First-principles data

r2SCAN meta-GGA gives TaSrS$_3$ [Pnma, orthorhombic] a volume of 21.2 Å³ per atom.
r2SCAN meta-GGA gives InNaP [C2/m, monoclinic] a volume of 25.2 Å³ per atom.
r2SCAN+rVV10 gives LiCuGa2 [Fm-3m] a volume of 13.5 Å³ per atom.
r2SCAN meta-GGA gives SiPS [Pnma, orthorhombic] a volume of 25.9 Å³ per atom.
r2SCAN+rVV10 predicts that TaLi$_2$O$_3$ [Immm, orthorhombic] has a volume of 9.0 Å³ per atom.
r2SCAN+rVV10 predicts that RhPS [P2$_1$3, cubic] has a volume of 15.0 Å³ per atom.
Experimentally, BF3 (P-1) has a volume of 14.54 Å³/atom (diffraction). HSE06+D3 predicts that BF$_3$ [Cmcm, orthorhombic] has a volume of 15.2 Å³ per atom.
HSE06+D3 predicts that B$_3$P$_2$S [R$\bar{3}$m, rhombohedral] has a volume of 12.0 Å³ per atom.
HSE06 hybrid DFT predicts that Tl$_2$Si$_2$O$_5$ [Fm$\bar{3}$m, cubic] has a volume of 21.3 Å³ per atom.
r2SCAN meta-GGA gives Mg3MoO6 [R3] a volume of 10.5 Å³ per atom.
r2SCAN meta-GGA predicts that CuTaSi [I4/mmm, tetragonal] has a volume of 13.8 Å³ per atom.
r2SCAN+rVV10 gives Cs5SnBi2P [Pnma] a volume of 44.6 Å³ per atom.